Simulation summary

[PBE] Pb2SSe (R-3m), on the lattice of Hg2SSe: calculated VBM–CBM gap = 0.00 eV [measured: unstrained PbS0.5Se0.5 (alloy, Fm-3m): band gap = 0.33 eV (300 K)]
[PBEsol] cubic BaTiO3 (Pm-3m), 6 GPa (remark: doubtful): mh* (harmonic average over directions) = 1.153 m0
[PET-OMAD-S (machine-learned potential)] ZrSi5Ge5C (Cm) (remark: without LO-TO splitting): ω_max(Γ) = 713 cm^-1
[r2SCAN+rVV10] 2H-CuInO2 (P63/mmc) (remark: doubtful: it includes the strain energy of another functional's geometry): E_form = -1.37 eV atom⁻¹
[HSE06@PBE] B4N3P (R-3m), +1.5% shear deformation between [1-100] and [11-20]: calculated VBM–CBM gap = 3.60 eV
[LDA] SrGa2 (P6/mmm), uniaxially strained by +1.6% along [1-100] (remark: without LO-TO splitting): ω_max(Γ) = 229 cm^-1
[PBEsol] ordered KTa0.5Nb0.5O3 (Pm): volume per atom = 12.7 A^3/atom
[PBE] Na2CuClBr2 (P3m1): volume per atom = 23.4 A^3/atom
[r²SCAN] CoTeVO6 (P42nm): magnetic moment = 0.45 Bohr magnetons per atom
[r²SCAN] CaBe2As2 (P-3m1), uniaxially strained by -1% along [0001]: lowest Γ-point phonon frequency excluding acoustic modes (imaginary reported as negative) = 95.46 cm^-1
[PBEsol] In2AlAsSb2 (P3m1), 4 GPa: lowest Γ-point phonon frequency excluding acoustic modes (imaginary reported as negative) = 21.46 cm^-1
[rVV10] TlGaSSe (P-6m2): C44 = 7.22 GPa, Poisson's ratio (Voigt–Reuss–Hill average) = 0.298
[LDA] Pd3Zn (R-3m): volume per atom = 13.9 A^3/atom
[HSE06@PBE] ordered MgSn0.5Ge0.5O2 (Cm): calculated min. direct gap = 2.540 eV
[LDA] ZrTiCu2 (P4mm): DOS within ~0.4 eV of EF = 1.218 states/eV per atom, maximum local spin moment = 0.000 μ_B, near-EF spin polarization = -0.48 %
[r²SCAN] hexagonal perovskite RbNiCl3, uniaxially strained by +2% along [0001]: mean strain normal to the load axis = -0.299 %
[MACE-MPA-0 (machine-learned potential)] K2NiO2 (I4/mmm): VRH shear modulus G = 20.80 GPa, polycrystalline Young's modulus (Hill) = 52.58 GPa, C11 = 49.35 GPa, C12 = 26.00 GPa, C13 = 21.12 GPa, C33 = 115.5 GPa
[GW (G₀W₀@PBE)] rutile TiO2 (P42/mnm), -1% biaxial strain in the (001) plane: calculated min. direct gap = 3.203 eV [measured: unstrained TiO2 (rutile, P42/mnm): smallest direct gap = 3.2 eV]
[PBE] Hf4CN3 (R-3m), uniaxially strained by +1% along [0001]: calculated VBM–CBM gap = 0.00 eV
[revTPSS] MgCN2 (R-3m): calculated VBM–CBM gap = 3.89 eV
[PBEsol] Co4BC (I422), in the ferromagnetic phase: volume per atom = 8.3 A^3/atom
[PBEsol] HfZr3Si8 (Amm2) (remark: doubtful: it includes the strain energy of another functional's geometry): E_form = -0.73 eV atom⁻¹
[MACE-MPA-0+D3(BJ) (machine-learned potential)] AgLiCl2 (R-3m), uniaxial ε_[0001] = +1%, ε⊥ = 0: lowest Γ-point phonon frequency excluding acoustic modes (imaginary reported as negative) = 68.70 cm^-1
[PBEsol] ordered Ge0.5Si0.5O2 (P21), -1.5% biaxial strain in (001), no Poisson relaxation: energy relative to the unstrained structure = 0.993 meV/atom, avg. in-plane stress (+ = tension) = -0.744 GPa
[PBE] La2WS6 (R-3): E_form = -1.29 eV atom⁻¹
[PBE] Al2S3 (R-3c): cell length a = 6.073 angstrom, unit-cell parameter c = 16.45 angstrom, ρ = 2.846 g/cm^3, mean distance to the closest neighbouring atom = 2.391 angstrom, smallest first-neighbour distance of sulfur = 2.391 angstrom, longest S bond length in the first coordination shell = 2.467 angstrom [measured: density = 2.36 g/cm³ (γ)]
[PBE] LiCuF2 (P4/mmm): lowest Γ-point phonon frequency excluding acoustic modes (imaginary reported as negative) = -165.9 cm^-1
[PET-OMAD-S (machine-learned potential)] Ti3PtSi4 (Pm), -1% biaxial strain in the (001) plane: energy relative to the unstrained structure = 1.840 meV/atom, avg. in-plane stress (+ = tension) = -2.008 GPa
[PBEsol] ordered In0.75Ga0.25As (R3m) (remark: without LO-TO splitting): ω_max(Γ) = 246 cm^-1
[PBEsol] ordered CaMg1.75Zn0.25 (Amm2), -1% isotropic strain within the (001) plane (remark: doubtful): energy relative to the unstrained structure = 1.251 meV/atom
[PET-OMat-S (machine-learned potential)] CsPb2I5 (I4/mcm): volume per atom = 44.5 A^3/atom
[PET-OMAD-S (machine-learned potential)] IrCu2Al6 (P2/m), 8 GPa: volume per atom = 15.2 A^3/atom